First-principles data

phonons alone in r2SCAN, at 300 K run on Sc2AsSe (C2/m, #12), spin-orbit: if heavy finished: ρph(300 K) from r2SCAN with any SOC correction = 19.72 μΩ·cm, electron λ_mfp (300 K, r2SCAN, any SOC correction applied) = 8.3 nm
HSE06, on the structure from r2SCAN run on CrP2O7 (P2_1, #4) finished: clamped-ion dielectric permittivity ε(∞) = 3.62
r²SCAN run on O'3-NaNiO2 (C2/m) finished: V/N = 9.8 Å3/atom [expt.: volume 9.98 Å³/atom (diffraction)]
r²SCAN run on Hf5NbN6 (C2/m, #12) finished: lowest of the three principal plasma energies = 5.44 eV, second-highest principal plasma energy divided by the highest = 0.85, solar absorption efficiency of a flat surface = 20 %, light transmittance τv of a layer of thickness 200 nm under daylight illumination = 0.00 %, plasmonic quality factor −ε1/ε2 at 555 nm = 2.28, reflectance at 555 nm = 82 %
r²SCAN run on ordered BaHf0.5Ti0.5O3 (P4mm, #99) finished: formation energy per atom = -3.53 eV per atom
r2SCAN with spin-orbit coupling, by independent particles and with the shift to HSE06's gap run on Tl2AlF5 (P4/mmm, #123), gap: HSE06, wavelength: 589, thickness: 500 finished: polarization anisotropy of the absorption onset with spin-orbit coupling = 0.22 eV, linear absorption coefficient at a wavelength of 589 nm including spin-orbit effects = 0 per μm, upper limit of solar power conversion efficiency (PCE) for a 500 nm film with SOC included = 0.0 %, high-frequency dielectric constant in the independent-particle approximation with spin-orbit coupling = 2.89, Vd (with SOC) = 28.7
AMSET (r2SCAN's bands fitted to HSE06's, without spin-orbit coupling) run on KLiO (Cmce), temperature: 300, bands: hse06, carriers: electrons, doping: 19 finished: μe (AMSET, 300 K) = 23 cm² V⁻¹ s⁻¹, μe (AMSET, 300 K, second-best axis) = 21 cm² V⁻¹ s⁻¹, ratio of POP to total scattering rate for electrons in the pristine crystal at T = 300 K = 95 %, electron POP scattering rate at 300 K (undoped crystal) = 158.7 per ps, μn from AMSET at 300 K and 10¹⁹ electrons/cm³ = 38 cm² V⁻¹ s⁻¹, electrical conductivity at an electron concentration of 10¹⁹ cm⁻³ and 300 K (AMSET) = 61 S/cm
r²SCAN run on Sr7Sn(BO3)6 (R-3, #148) finished: V/N = 13.0 Å3/atom
HSE06 with spin-orbit coupling where it matters, at 300 K run on CuCdAlS3 (C222, #21), carriers: holes finished: HSE06 density-of-states hole mass mdh = 3.12 mₑ
r²SCAN run on Fe5Co (103) surface (P4/mmm, #123) finished: workfunction = 4.91 eV
r2SCAN+rVV10 run on G-phase Sc6Ni16Ge7 (remark: the magnetic order is undecided) finished: largest local moment = 0.04 μB, net magnetization = 0.03 T, magnitude of the spin polarization at the Fermi level = 1 %, magnetic energy difference ΔE = E_other − EFM (lowest-energy other order) = 2 meV per magnetic atom
r2SCAN+rVV10 run on Ti3Mo13 (Amm2, #38) finished: compression modulus = 244 GPa
r²SCAN run on Nd2CoS (Cmcm, #63) finished: V/N = 24.1 Å3/atom
HSE run on Y2CF2 (P-3m1, #164) finished: calculated smallest direct band-gap energy Eg,dir = 2.15 eV
r2SCAN+rVV10 run on LiYPtSn (F-43m, #216) finished: magnetization M = 0.00 Bohr magnetons per atom
r2SCAN+U run on Fe2O(SO4)2 (Cmce, #64) finished: magnetization M = 0.00 Bohr magnetons per atom